First-principles data

Calculations on MgLi₂Sr₂O₂Se₂ (space group I4/mmm) with r2SCAN meta-GGA yield a formation energy from the elements of -2.3 eV atom⁻¹.
With HSE06 hybrid DFT, we obtain for Co₃Ru₃TiTa (space group P4mm) an electronic DOS in a window of about ±0.2 eV centered on the Fermi energy of 0.718 states/eV per atom.
Calculations on indium sulfide bromide (InSBr) (space group Pmn2₁) with rVV10 yield a theoretical E_gap of 1.2 eV.
Calculations on HgPb3Se3Te (space group R3m) with HSE06 hybrid DFT yield a theoretical E_gap of 1.1 eV.
With HSE06 hybrid DFT, we obtain for AuMoTiHf (space group P4mm) an avg. Fermi velocity vF of 4.415 10⁵ m/s.
Calculations on In₂Pt (space group Fm-3m) with LDA+SOC (remark: without LO-TO splitting) yield a highest-frequency Γ mode without LO–TO splitting of 146 cm⁻¹.
With r2SCAN meta-GGA, we obtain for SrZnO2 (space group R-3m) (at 6 GPa) a theoretical minimum direct band gap of 3.633 eV. Experiment gives SrZnO2 (Pnma) a band gap of 3.95 eV (nanostructure, optical absorption edge).
With AM05, we obtain for YCo2Ge2 (space group I4/mmm) an electronic DOS in a window of about ±0.2 eV centered on the Fermi energy of 0.662 states/eV per atom.
Calculations on Ta₂SiGe₃ (space group C2) with GGA-PBEsol yield a polycrystalline longitudinal sound velocity of 5.184 km/s, an isotropic aggregate VS of 2.943 km/s and a Debye temperature from elastic constants of 390.5 K.
With Stillinger-Weber (force field), we obtain for Cd₇S₆Se (space group R3m) a min. optical phonon freq. at Γ (imag. as negative) of 37.14 cm⁻¹.
With HSE06 hybrid DFT, we obtain for MgBe3Se4 (space group P-43m) a conduction-band effective mass of 0.39 m_0.
Calculations on NiV₅ (space group P2/m) ((001) biaxial strain, ε∥ = +1.5%, ε⊥ = 0) with MEAM (force field) (remark: without LO-TO splitting) yield a highest-frequency Γ mode without LO–TO splitting of 299 cm⁻¹.
With GGA-PBEsol, we obtain for β-Ga2Se3 (space group Cc) (-0.8% biaxial strain in the (001) plane) a min. optical phonon freq. at Γ (imag. as negative) of 51.40 cm⁻¹.
With PET-OMat-S+D3(BJ) (machine-learned potential), we obtain for TeSe₂ (space group C2) (-1% uniaxial strain parallel to [010]) (remark: doubtful: it relaxed to a cell whose proportions differ from the given one's by over 8%; without LO-TO splitting) a highest-frequency Γ mode without LO–TO splitting of 181 cm⁻¹.
Calculations on HfZr2Ti3Nb3Pd3 (space group Cmm2) with optB86b-vdW (remark: doubtful: it includes the strain energy of another functional's geometry) yield a mixing energy relative to HfTiNbPd and ZrTiNbPd in the P4mm structure of 0.314 meV atom⁻¹.
With r²SCAN+D3(BJ), we obtain for LaClBrI (space group R3m) a conduction-band effective mass of 8.50 m_0.